According to HSE, RuGa2 (Fddd) has a HSE06 lattice thermal conductivity in the a direction at 300 K from the phonon BTE of 6.50 W m-1 K-1, a κ_L along b at 300 K (BTE, HSE06) of 6.31 W m-1 K-1, a component of the lattice thermal conductivity tensor along c at 300 K (DFT-HSE06, BTE) of 10.81 W m-1 K-1, a phonon mean-free-path at a normalised accumulated thermal conductivity of 0.5 at 300 K (Peierls–Boltzmann equation, HSE06) of 19.3 nm, a mean lattice contribution to the thermal conductivity at 300 K with all elements monoisotopic (Boltzmann equation, HSE06) of 8.10 W m-1 K-1 and a four-phonon scattering fraction for heat-carrying phonons at 300 K (BTE, HSE06) of 7.1 %. Experimentally, it has a thermal conductivity of 7 W/(m K) (polycrystal, 95% dense, 295 K, laser flash).
At the r²SCAN level, Sc3SeS2 (P63/mmc, no. 194) (spin-orbit: if heavy) shows a logarithmic moment ω_log of the Eliashberg spectral function at the r2SCAN level, after any spin-orbit correction of 19.0 meV, a clean-limit λ_L (r2SCAN, SOC-corrected where applicable) of 66 nm, a r2SCAN superconducting coherence length in the clean limit, including any spin-orbit correction of 93 nm, a relative width of the superconducting gap distribution on the Fermi surface in r2SCAN, with any spin-orbit coupling correction of 40 % and a λ⟨ω²⟩ of 295 meV².
According to r²SCAN, the (041) surface of LuMg2Ir (Cmcm) has a WF of 2.99 eV.
At the r²SCAN level, AgAuSe (C2/m) shows a volume of 23.0 Å^3/atom.
At the HSEsol level, PbLa2Br2 (P-3m1, no. 164) shows an ε_∞ of 11.10, a minimum optical vibrational frequency of 66 cm⁻¹ and a phonon ω_max of 154.1 cm⁻¹.
At the r²SCAN level, the (01-12) facet of 3R-LaCuO2 shows a specific surface energy of 0.60 J/m^2.
At the r²SCAN level, Ga2GeTe (I-42d, no. 122) shows a net magnetic moment μ of 0.00 μ_B/atom.
According to r²SCAN, the (10-11) facet of Ti4Co3 (R-3, no. 148) has a specific surface energy of 2.26 J/m^2.
At the rev-vdW-DF2 level, Ta2Se (P4/nmm, no. 129) shows a formation energy of -0.46 eV/atom.
According to r²SCAN, the (01-11) facet of Ni2ZnSi2 (P-3m1, no. 164) (without spin polarization) has a specific surface energy of 1.40 J/m^2.
At the r²SCAN+rVV10 level, the (110) surface of Cd3BeTe4 (P-43m) shows a specific surface energy of 0.39 J/m^2.
At the harmonic phonons (r²SCAN, with PBEsol+U's Born charges) level, thallium manganese fluoride (TlMnF3) (Pm-3m, no. 221) (element: Tl) shows a one-dimensional root-mean-square displacement of thallium at 0 K from r2SCAN of 0.0441 Å, a one-dimensional root-mean-square displacement of thallium at 298 K from r2SCAN of 0.1432 Å and a lowest r2SCAN phonon frequency among zone-center optical and cell-doubling modes of 37 cm⁻¹.
At the r²SCAN+rVV10 level, Ga2C4As2N2H16Se7 (C2/c, no. 15) shows a volume of 14.3 Å^3/atom.
At the r²SCAN level, Sc2TiO5 (Pnma, no. 62) shows a bulk modulus of 181 GPa.
According to r²SCAN+rVV10, AgSe2 (Pa-3) has a net magnetic moment μ of 0.00 μ_B/atom.
At the r²SCAN+rVV10 level, Ag2HgSnSe4 (Pmn21, no. 31) shows a calculated E_gap of 0.00 eV.
According to r²SCAN+D4, Ta3Te2 (I4/mmm) has a volumetric mass density of 11.72 g cm⁻³, an E_hull (compound itself excluded from the hull) of 25 meV atom⁻¹ and a DOS at the Fermi level of 0.46 per eV per atom.
According to r²SCANh, of the electrons alone, at long wavelengths, LaMoO4 (P21/c, no. 14) has a n of 2.343 and an optical birefringence of 0.323.
At the r²SCAN level, the (111) surface of RbCO2N4 (P-1) shows an ionization energy of 5.36 eV.
At the r²SCAN+rVV10 level, anorpiment (arsenic trisulfide) shows a volumetric mass density of 3.32 g cm⁻³, an E_hull (compound itself excluded from the hull) of 6 meV atom⁻¹ and a cohesive energy of 3.22 eV/atom. As measured, As2S3 (phase not stated) has a density of 3.49 g/cm³ and a cohesive energy of 3.32 eV per atom (heats of formation).
According to Boltzmann equation in r²SCAN, Mg2HgTe3 (Cc) has a mean relative phonon linewidth at 300 K (BTE, r2SCAN) of 2.59 % and an average κ_L (r2SCAN, 300 K) of 1.36 W m-1 K-1.
According to Eliashberg theory (on r²SCAN's linear response, with PBEsol's spin-orbit correction), Hf2RhAu3 (P4mm) has an electron–phonon coupling constant times mean square phonon energy (r2SCAN, including any spin–orbit correction) of 57 meV² and an ω_log of 7.4 meV.
According to r²SCAN+rVV10, Sc7Ge2Te2 (Imm2, no. 44) has a volumetric mass density of 4.86 g cm⁻³, an E_hull (compound itself excluded from the hull) of 41 meV atom⁻¹, a cohesive energy of 4.81 eV/atom and a DOS at the Fermi level of 0.57 per eV per atom.
According to r²SCAN+DMFT at 600 K with a fixed double counting, paramagnetic, with an assumed rate for phonons, Fe2Si (P-3m1) has a ρ_DMFT(600 K) of 197 μΩ-cm and a DMFT Seebeck coefficient at 600 K of -24.4 μV/K.